- Ga2InNAs2 (Imm2), +3.38% shear deformation between [100] and [001]: PBEsol (remark: without LO-TO splitting) highest zone-center phonon frequency 435 cm-1
- Cr3Si-type RhNb3, uniaxially strained by -0.5% along [110]: r2SCAN (remark: without LO-TO splitting) highest zone-center phonon frequency 300 cm-1
- ZnPt2Sc (I4/mmm), uniaxially strained by -2.25% along [100]: PBEsol (remark: without LO-TO splitting) highest zone-center phonon frequency 275 cm-1
- Rh6CuNiAl4 (I4/mmm), -1.5% biaxial strain in the (100) plane: PBEsol (remark: without LO-TO splitting) highest zone-center phonon frequency 386 cm-1
- Ag2ZnSiSSe3 (Cm), -2.4% biaxial strain in the (100) plane, other dimensions held: r2SCAN (remark: without LO-TO splitting) highest zone-center phonon frequency 493 cm-1
- HfSeTe (P3m1), uniaxially strained by +1.2% along [11-20]: rVV10 (remark: without LO-TO splitting) highest zone-center phonon frequency 199 cm-1
- Sn2Ni2ScLa (P-3m1), +0.75% shear deformation between [11-20] and [0001]: PBEsol (remark: without LO-TO splitting) highest zone-center phonon frequency 231 cm-1
- Zn3Ni2IrZr3 (P-62m): MACE-MPA-0 (machine-learned potential) (remark: without LO-TO splitting) highest zone-center phonon frequency 203 cm-1
- A15 V3Ir (Pm-3n), +1.5% uniaxial strain along [001]: SevenNet-0 (machine-learned potential) (remark: without LO-TO splitting) highest zone-center phonon frequency 188 cm-1
- Ti3NbSb2P2 (P3m1), uniaxially strained by +1.5% along [0001]: r2SCAN (remark: without LO-TO splitting) highest zone-center phonon frequency 412 cm-1
- Ir5ZrP (P4/mmm): PBEsol (remark: without LO-TO splitting) highest zone-center phonon frequency 351 cm-1
- Pb4SSe2Te (P4/mmm), (001)-plane biaxial strain: +0.5%: PBEsol (remark: without LO-TO splitting) highest zone-center phonon frequency 183 cm-1
- AlGaIn2P4 (P3m1), at p = 8 GPa: PBEsol+SOC (remark: without LO-TO splitting) highest zone-center phonon frequency 480 cm-1
- Ga2InN3 (I-4m2): PBEsol (remark: without LO-TO splitting) highest zone-center phonon frequency 643 cm-1
- Sn2YCd (P4/mmm): r2SCAN (remark: without LO-TO splitting) highest zone-center phonon frequency 168 cm-1
- PdRb2F6 (Fm-3m): PBEsol (remark: without LO-TO splitting) highest zone-center phonon frequency 590 cm-1
- Cu2CdSnTe4 (I-42m), +2.25% uniaxial strain along [100]: PET-MAD-S 1.6 (machine-learned potential) (remark: without LO-TO splitting) highest zone-center phonon frequency 180 cm-1; vs observed: unstrained Cu2CdSnTe4 (I-42m): highest zone-centre phonon = 196 cm⁻¹ (powder, Raman)
- AlB2-type TiB2 (P6/mmm), -2.25% uniaxial strain along [11-20]: LDA (remark: without LO-TO splitting) highest zone-center phonon frequency 977 cm-1
- Sr2H2BrI (P4mm): LDA (remark: without LO-TO splitting) highest zone-center phonon frequency 922 cm-1
- NiPt5 (P4/mmm): PBEsol (remark: without LO-TO splitting) highest zone-center phonon frequency 247 cm-1
- Sc3In3Al2N8 (P2/m): PBEsol (remark: without LO-TO splitting) highest zone-center phonon frequency 655 cm-1
- Ge3Si2C3 (Fmm2): LDA (remark: without LO-TO splitting) highest zone-center phonon frequency 739 cm-1
- Ga2In2PAs3 (P3m1), uniaxially strained by +3.6% along [0001]: PBEsol (remark: without LO-TO splitting) highest zone-center phonon frequency 304 cm-1
- Y4P3Sb (Cmmm): PBEsol (remark: without LO-TO splitting) highest zone-center phonon frequency 297 cm-1